DFT results

According to HSE06@PBE, GaInS3 (space group R-3) (uniaxial [0001] strain of -1.5%) has a computed bandgap energy of 1.14 eV. Measurements on unstrained GaInS3 (P61) find a band gap of 2.73 eV (imaging spectroscopic ellipsometry).

At the PET-MAD-S 1.6 (machine-learned potential) level, a free-standing 2D crystal of WTe2 shows a lowest zone-centre optic mode frequency (negative when imaginary) of 110.0 cm-1.

According to GGA-PBE, a free-standing 2D crystal of Sb8Se6Te5S (+1% equibiaxial in-plane strain) (remark: doubtful) has an electron affinity χ of 4.03 eV.

At the PBE0@PBE level, Li4SrSe2Br2 (space group P4/mmm) shows a computed smallest valence-to-conduction band gap at the same k-point of 4.542 eV.

At the GGA-PBEsol level, Nb2PbCaO6 (space group P4/mmm) shows a formation energy per atom of -2.48 eV atom⁻¹.

According to GGA-PBEsol, α-Ca (at a pressure of 2 GPa) has an average volume per atom of 36.9 A^3/atom. When Ca (Fm-3m) at ambient pressure is measured, the volume is 43.93 Å³/atom (298 K, diffraction).

According to GGA-PBEsol, Ni2Ir3RuSi3 (space group P3m1) (uniaxial [0001] strain of -1%) has an average volume per atom of 14.0 A^3/atom.

At the GGA-PBE level, ZnCd2SeTe2 (space group Imm2) (under biaxial strain of +1% in the (100) plane) shows an electron effective mass m* of 0.05 mₑ.

According to GGA-PBEsol, SnSiO4 (space group P21) (remark: doubtful) has a hole conductivity effective mass (directional harmonic mean) of 4.808 mₑ.

According to HSE03, CdI2-type HfS2 has a computed smallest valence-to-conduction band gap at the same k-point of 2.470 eV.

At the GGA-PBEsol level, Ta (space group Im-3m) shows an average volume per atom of 17.7 A^3/atom. Experiment gives Ta (Im-3m) a volume of 18.06 Å³/atom (diffraction).

According to GGA-PBE, MgO (space group Fm-3m) (under biaxial strain of -1.6% in the (111) plane) has a computed bandgap energy of 4.68 eV. Experiment gives unstrained MgO (NaCl type, Fm-3m) a band gap of 8.0 eV.

According to rVV10, In3Au3Co2 (space group P3m1) (uniaxial [0001] strain of -1.5%) has a net magnetization of 0.37 μB/atom.

According to GFN1-xTB (tight binding), a sheet of WNbS3Se (+1.5% uniaxial strain in its plane, at right angles to a shortest lattice vector) has a DOS near EF (about ±0.2 eV) of 0.766 states/eV per atom, an E(ε) − E(0) of 1.548 meV atom⁻¹ and a σ2D (uniaxial, tensile positive) of 1.040 N/m.

At the DFT-LDA level, SnZn2GeO6 (space group R3) (under biaxial strain of +1.2% in the (0001) plane) shows an a of 5.163 Å, a c lattice constant of 13.49 Å, a crystallographic density Dx of 6.688 g/cm3, a nearest-neighbor distance averaged over all atoms of 1.941 Å, a shortest bond length from Ge to its first coordination sphere of 1.885 Å and a longest Ge–neighbour distance in the first coordination sphere of 1.958 Å.

At the AM05 level, GeHfO2S (space group P4/mmm) shows an average volume per atom of 16.4 A^3/atom.

According to PET-OMat-S (machine-learned potential), NaCrMn3O8 (space group P-1) (remark: without LO-TO splitting) has a highest optical phonon frequency at Γ of 595 cm-1.

According to GW (G₀W₀@PBE), rock-salt ZnO (space group Fm-3m) has a computed smallest valence-to-conduction band gap at the same k-point of 2.951 eV. When ZnO (P63mc) is measured, the band gap is 3.37 eV (powder, 10 K, photoluminescence).

According to HSE, Hf2TiO6 (space group Immm) has a computed smallest valence-to-conduction band gap at the same k-point of 3.247 eV.

According to GGA-PBE, Ni4Pd (space group R-3m) (without spin polarization) has a DOS near EF (about ±0.2 eV) of 2.783 states/eV per atom.

At the GGA-PBEsol level, TiTa2HfSi4 (space group Pmmm) (at a pressure of 20 GPa) shows a DOS near EF (about ±0.2 eV) of 0.454 states/eV per atom.

According to HSE, YLaO3 (space group P3m1) has a computed smallest valence-to-conduction band gap at the same k-point of 5.964 eV.

According to HSE06@PBE, CsO (space group Immm) (uniaxial [001] strain of +2%) has a computed smallest valence-to-conduction band gap at the same k-point of 3.476 eV.

According to PET-MAD-S 1.6 (machine-learned potential), ScGaAlN3 (space group Imm2) has a bulk elastic modulus of 231 GPa.